[SevenNet-0 (machine-learned potential)] BaIrF6 [R-3m]: enthalpy of formation = -2.43 eV/atom
[rev-vdW-DF2] ReMo2PtSe8 [P2/m]: enthalpy of formation = -0.24 eV/atom
[revTPSS] PtCu3 [Pmm2] (remark: doubtful: it includes the strain energy of another functional's geometry): enthalpy of formation = -0.08 eV/atom [experimental value: PtCu3 (Pm-3m): formation enthalpy = -43.19 kJ/mol (powder, direct synthesis calorimetry)]
[r2SCAN] Cd2TaN3 [C2/m]: enthalpy of formation = -0.28 eV/atom
[PET-MAD-S 1.6 (machine-learned potential)] AlGa3P4 [P3m1]: enthalpy of formation = -0.57 eV/atom
[optPBE-vdW] Ta2NbW5 [Cmmm]: enthalpy of formation = -0.09 eV/atom
[HSE06] MgHgTe2 [Amm2]: enthalpy of formation = -0.65 eV/atom
[LDA] La2Ni17 [R-3m] (remark: doubtful: it includes the strain energy of another functional's geometry): enthalpy of formation = -0.15 eV/atom
[rVV10] ZrTiSe6 [P-1]: enthalpy of formation = -0.90 eV/atom
[MACE-MPA-0 (machine-learned potential)] RuZn4Cd2 [I4/mmm]: enthalpy of formation = 0.00 eV/atom
[PET-MAD-S 1.6 (machine-learned potential)] Ti2NbAl9 [C2/m]: enthalpy of formation = -0.45 eV/atom
[PBEsol] Li2MoO4 [Fd-3m]: enthalpy of formation = -2.19 eV/atom [experimental value: Li2MoO4 (R-3): formation enthalpy = -363.36 kcal/mol, or -2.251 eV/atom (298 K)]
[PBEsol] Cs4KCuO2S [P4/mmm]: enthalpy of formation = -1.05 eV/atom
[AM05] YAgCd [C2/m] (remark: doubtful: it includes the strain energy of another functional's geometry): enthalpy of formation = -0.31 eV/atom
[PBEsol] TiZr3S6Se2 [R-3m]: enthalpy of formation = -1.44 eV/atom
[MS1] InGa2BP4 [P-4m2]: enthalpy of formation = -0.17 eV/atom